Simulation summary

At the PBE+D3(BJ) level, SnPtS4 (P2/m) shows an electron effective mass of 0.48 m₀. According to rVV10, B$_{2}$NP (Amm2, No. 38) has an electron effective mass of 0.48 m₀. According to DFT (PBEsol), ordered Sb$_{0.5}$P$_{1.5}$Ga (Imm2, No. 44) (P = 8 GPa) has a volume per atom of 16.9 Å3/atom. According to DFT (PBEsol), KHfPBr2 (P-6m2) has a formation energy from the elements of -1.21 eV per atom. At the revPBE level, a sheet of MoO3 (-0.8% biaxial strain in its plane) shows an IP of 8.38 eV. At the vdW-DF-cx level, CaAl$_{2}$Si$_{2}$O$_{8}$ (P$\bar{3}$c1, No. 165) shows a theoretical bandgap of 4.67 eV. At the HSE06@PBE level, Li$_{2}$HfWO$_{6}$ (R3, No. 146) (+1.2% [0001] uniaxial strain) shows a theoretical direct gap E$_{g}$,dir of 4.899 eV. According to CHGNet 0.3.0+D3(BJ) (machine-learned potential), W2MoS6 (Cm) (+2.4% biaxial strain in the (001) plane, other dimensions held) has an elastic strain energy of 8.118 meV/atom and a half-trace of the in-plane stress tensor (compression negative) of 2.896 GPa. According to PET-OMAD-S (machine-learned potential), ordered Hf$_{1.5}$Ti$_{0.5}$AlC (P$\bar{3}$m1, No. 164) has a volume per atom of 15.6 Å3/atom. At the DFT (r2SCAN) level, SrGa$_{2}$ (P6/mmm, No. 191) (-0.8% [1$\bar{1}$00] uniaxial strain) (remark: without LO-TO splitting) shows a maximum zone-center phonon frequency (no LO-TO splitting) of 226 cm-1. According to optB88-vdW, TiTaN$_{2}$O (Fmmm, No. 69) has a formation energy from the elements of -1.66 eV per atom. According to PET-OMat-S (machine-learned potential), LiFeP (P4/nmm, No. 129) has a volume per atom of 13.3 Å3/atom. At the DFT (PBE) level, Ni$_{3}$Cu$_{5}$ (P2/m, No. 10) ((010) in-plane biaxial strain of +1.5%) shows a lattice parameter a of 4.458 angstrom, a unit-cell parameter b of 2.499 angstrom, a c-axis length of 8.532 angstrom, a crystallographic density D$_{x}$ of 8.761 g/cm3, a nearest-neighbor distance averaged over all atoms of 2.499 angstrom and a shortest Ni nearest-neighbour distance of 2.499 angstrom. At the LAK level, Zr$_{2}$NbN$_{3}$ (P$\bar{6}$, No. 174) shows a density of electronic states g(E) within roughly 0.2 eV on either side of the Fermi level of 0.545 states/eV per atom. At the revPBE level, HfTiN2 (P4/mmm) (+2% biaxial strain in the (001) plane, other dimensions held) (remark: doubtful) shows an elastic strain energy of 15.87 meV/atom. According to PET-OMat-S (machine-learned potential), WPt$_{3}$ (I4/mmm, No. 139) ((001) in-plane biaxial strain of -0.75%) has an elastic strain energy of 1.976 meV/atom and a half-trace of the in-plane stress tensor (compression negative) of -2.820 GPa. At the DFT (PBEsol) level, Fe$_{3}$C (Pnma, No. 62) ((100) in-plane biaxial strain of -1.5%) shows a spin polarization ratio near the Fermi energy of -7.54 % and a maximum site-projected spin moment of 1.785 μ_B. According to PBE+U, Ag$_{2}$NiCr$_{3}$O$_{8}$ (R$\bar{3}$m, No. 166) has a lattice parameter a of 6.099 angstrom and a c-axis length of 15.34 angstrom. At the PET-OMat-S+D3(BJ) (machine-learned potential) level, HfSiC$_{2}$ (R3m, No. 160) shows a modulus of rigidity (Hill average) of 46.11 GPa, a Young's modulus (Voigt–Reuss–Hill average) of 126.7 GPa, an elastic tensor component C$_{11}$ of 283.6 GPa, an elastic tensor component C$_{12}$ of 93.62 GPa, an elastic tensor component C$_{13}$ of 99.81 GPa and an elastic tensor component C$_{33}$ of 362.4 GPa. At the DFT (PBE) level, ScLuO$_{3}$ (P3m1, No. 156) ((0001) in-plane biaxial strain of +1.6%) shows an elastic strain energy of 5.323 meV/atom and a half-trace of the in-plane stress tensor (compression negative) of 4.251 GPa. According to PET-OMat-S (machine-learned potential), a two-dimensional (2D) nanosheet of TaSe$_{2}$ (biaxial in-plane strain ε = -2%) (remark: without LO-TO splitting) has a maximum zone-center phonon frequency (no LO-TO splitting) of 262 cm-1. At the MACE-MPA-0 (machine-learned potential) level, MgZnO2 (P3m1) (-3% uniaxial strain along [11-20]) shows an elastic strain energy of 4.555 meV/atom and a uniaxial normal stress (compression negative) of -4.015 GPa. According to DFT (r2SCAN), InCuAl$_{2}$O$_{4}$ (P$\bar{6}$m2, No. 187) has a wavenumber of the lowest-lying optical phonon at the Brillouin zone centre (negative if imaginary) of 61.96 cm-1. According to DFT (PBE), Mg$_{2}$TiO$_{4}$ (Fd$\bar{3}$m, No. 227) (using the Mg$_{2}$SiO$_{4}$ cell parameters) (remark: without LO-TO splitting) has a maximum zone-center phonon frequency (no LO-TO splitting) of 845 cm-1. In experiments on unstrained Mg2TiO4 (alloy, Fd-3m), the highest zone-centre phonon is 728 cm⁻¹ (Raman spectroscopy). At the DFT (PBE) level, ScN (P6$_{3}$/mmc, No. 194) (remark: doubtful) shows a mean electronic dielectric constant ε$_{∞}$ of 8.169 and a direction-averaged n(0) of 2.858. As measured, ScN (Fm-3m) has an electronic permittivity of 8.3 (film, spectroscopic ellipsometry) and a refractive index of 2.46. According to DFT (PBE), ordered Ta$_{0.375}$Nb$_{0.625}$N (Imm2, No. 44) has a lattice parameter a of 2.979 angstrom, a unit-cell parameter b of 22.36 angstrom, a c-axis length of 5.157 angstrom, a crystallographic density D$_{x}$ of 10.82 g/cm3, a nearest-neighbor distance averaged over all atoms of 2.206 angstrom and a shortest Nb nearest-neighbour distance of 2.215 angstrom. According to DFT (PBEsol), AgLi2CuS2 (P-6m2) has a volume per atom of 15.6 Å3/atom. According to DFT (PBEsol), ordered NiPtGe$_{0.5}$Si$_{1.5}$ (Pm, No. 6) (P = 10 GPa) has a lattice parameter a of 5.765 angstrom, a unit-cell parameter b of 3.451 angstrom, a c-axis length of 10.53 angstrom, a crystallographic density D$_{x}$ of 10.54 g/cm3, a nearest-neighbor distance averaged over all atoms of 2.323 angstrom and a shortest Ni nearest-neighbour distance of 2.237 angstrom. At the hybrid DFT (HSE06) level, CdHgTe2 (P3m1) (+1.5% biaxial strain in the (0001) plane, other dimensions held) shows a theoretical direct gap E$_{g}$,dir of 0.270 eV. According to PBE+D3, wurtzite AlAs has a Debye characteristic temperature from elastic data of 378.7 K. Experiment gives AlAs (cubic, F-43m) a Debye temperature of 417 K (300 K). At the DFT (LDA) level, HfTi7Si8 (Pmmm) shows a formation energy from the elements of -0.61 eV per atom. At the DFT (r2SCAN) level, fluorite-type MgF$_{2}$ (Fm$\bar{3}$m, No. 225) shows a wavenumber of the lowest-lying optical phonon at the Brillouin zone centre (negative if imaginary) of 256.6 cm-1, a mean electronic dielectric constant ε$_{∞}$ of 2.061, a direction-averaged n(0) of 1.435 and an extraordinary minus ordinary refractive index of 0.000. In experiments on MgF2 (P42/mnm), the refractive index is 1.385 (at 546 nm) and the size of the birefringence is 0.012 (single crystal, green light, optically positive). In experiments on MgF2 (rutile, P42/mnm), the electronic permittivity is 1.91.